First-principles data

Mg2Zn3S4Se (R3m) by r²SCAN -> volume 21.4 Å³ per atom
LaNiGa5 (P4/mmm) by GAM -> volume 19.2 Å³ per atom
AgPbBr3 (Pm), biaxially strained by +2.4% in the (001) plane by r2SCAN+rVV10 -> volume 35.1 Å³ per atom
Pt2CuAl (P4/mmm) by HSE06 -> volume 13.8 Å³ per atom
Mo2Al (I4/mmm) by PBEsol -> volume 15.2 Å³ per atom
Nb2S (P4/nmm) by GFN1-xTB (tight binding) (remark: doubtful: it relaxed to a cell whose proportions differ from the given one's by over 8%) -> volume 16.9 Å³ per atom
VNb2TaC4 (Pmm2) by HSE06 -> volume 10.5 Å³ per atom
In6N3PAs2 (P31m), under 2 GPa by HSE06 -> volume 20.5 Å³ per atom
ordered K0.5Na0.5Mg0.25Zn0.75P (Fmm2) by MACE-MPA-0 (machine-learned potential) -> volume 22.1 Å³ per atom
Mg2Cd3ZnO6 (C2) by HSE06 -> volume 17.0 Å³ per atom
CsHS (P21/m) by LDA -> volume 27.0 Å³ per atom
ordered Zr0.25Ti0.75C (Cmmm) by PBEsol -> volume 10.6 Å³ per atom
V2NiSi2 (P4/mbm) by r2SCAN-L -> volume 12.5 Å³ per atom
TlNbOBr4 (C2), at 2 GPa by rev-vdW-DF2 -> volume 25.5 Å³ per atom
Sc3AlSi2 (Immm) by PET-OMat-S (machine-learned potential) -> volume 18.9 Å³ per atom
Ca2AuN (R3m) by PBEsol -> volume 19.5 Å³ per atom [measured: Ca2AuN (Cmcm): volume = 19.89 Å³/atom (diffraction)]
ordered Cd0.6Zn0.4Se0.4Te0.6 (Imm2) by SevenNet-0 (machine-learned potential) -> volume 30.8 Å³ per atom
In2Se (P-3m1) by PET-OMAD-S (machine-learned potential) -> volume 26.6 Å³ per atom
RuCuGa2 (P4/mmm) by PBEsol -> volume 13.2 Å³ per atom
AcLuS3 (Cmcm) by OFR2 -> volume 24.0 Å³ per atom
CrNb2CN2 (Immm), biaxially strained by +1.5% in the (010) plane by PBEsol -> volume 10.3 Å³ per atom
AuSn2 (R-3m) by MACE-MPA-0 (machine-learned potential) (remark: doubtful: it relaxed to a cell whose proportions differ from the given one's by over 8%) -> volume 26.2 Å³ per atom [measured: AuSn2 (Pbca): volume = 23.72 Å³/atom (diffraction)]
V5Pd (Cmmm), under 4.5 GPa by LDA -> volume 12.5 Å³ per atom
KCdCl2Br (P4/mmm) by GAM -> volume 31.7 Å³ per atom